Calculated properties

When Ni (Fm-3m) is measured, the ordered moment is 0.6 μB (for Ni, reduced to saturation at 0 K). With WC, we obtain for hexagonal close-packed nickel an average DOS within approximately ±0.2 eV of the Fermi level of 2.049 states/eV per atom, an avg. Fermi velocity v$_{F}$ of 2.103 10⁵ m/s, a spin polarization P close to the Fermi level of -83.15 % and a largest local magnetic moment (spin contribution) of 0.657 μB.

With DFT-PBEsol, we obtain for MgCu$_{2}$SnSe$_{4}$ (C2/m, No. 12) an average DOS within approximately ±0.2 eV of the Fermi level of 0.410 states/eV per atom.

With DFT (LDA), we obtain for SnCd$_{2}$Se$_{2}$Te (P-3m1, No. 164) an average DOS within approximately ±0.2 eV of the Fermi level of 0.138 states/eV per atom.

With AM05, we obtain for Pd$_{2}$Pt$_{4}$Ge$_{3}$ (Amm2, No. 38) an average DOS within approximately ±0.2 eV of the Fermi level of 0.205 states/eV per atom.

Calculations on L12 Pt$_{3}$Zn (111) (Pm-3m, No. 221) (6.7 Å thin film) with optB88-vdW yield an average DOS within approximately ±0.2 eV of the Fermi level of 0.942 states/eV per atom.

Calculations on Ag$_{3}$Zn (Pm-3m, No. 221) with DFT-PBE (remark: doubtful) yield an average DOS within approximately ±0.2 eV of the Fermi level of 0.265 states/eV per atom.

Calculations on aluminum antimonide (100) (Cmcm, No. 63) (10.9 Å thin film) with DFT (r2SCAN) (remark: doubtful) yield an average DOS within approximately ±0.2 eV of the Fermi level of 0.450 states/eV per atom.

With DFT-PBEsol, we obtain for Fe$_{2}$SeTe (100) (Pmmn, No. 59) (5.8 Å thin film) an average DOS within approximately ±0.2 eV of the Fermi level of 0.998 states/eV per atom and a largest local magnetic moment (spin contribution) of 1.568 μB.

Calculations on an isolated sheet of 1T-tantalum disulfide (layer count 4) with DFT (r2SCAN) yield an average DOS within approximately ±0.2 eV of the Fermi level of 0.460 states/eV per atom.

Calculations on CSi$_{7}$ (R3m, No. 160) with DFT (LDA) yield an average DOS within approximately ±0.2 eV of the Fermi level of 0.070 states/eV per atom.

Calculations on MgZrRuGa (F-43m, No. 216) with DFT-PBEsol yield an average DOS within approximately ±0.2 eV of the Fermi level of 0.610 states/eV per atom, an avg. Fermi velocity v$_{F}$ of 4.433 10⁵ m/s, a VRH shear modulus G of 41.33 GPa, a Young's modulus E in the Hill approximation of 112.2 GPa, an elastic stiffness constant C$_{11}$ of 156.7 GPa and an elastic stiffness constant C$_{12}$ of 119.0 GPa.

Calculations on the (001) surface of tetragonal WSi2 (I4/mmm) (15.7 Å film) with PW91 yield an average DOS within approximately ±0.2 eV of the Fermi level of 0.354 states/eV per atom.